Calculated properties

CdZnSe2 [R3m] was studied in PBEsol+D3(BJ), where its calculated band-gap energy equals 0.85 eV. In experiments on CdZnSe2 (alloy, F-43m), the band gap is 2.1 eV (experimental value quoted from Adachi's 2009 compilation).